monoclinic C₉H₉ClO₃ (P2₁) by r2SCAN+D3(BJ) => average volume per atom 9.9 Å3/atom; vs experiment: volume = 10.29 Å³/atom (122 K, diffraction)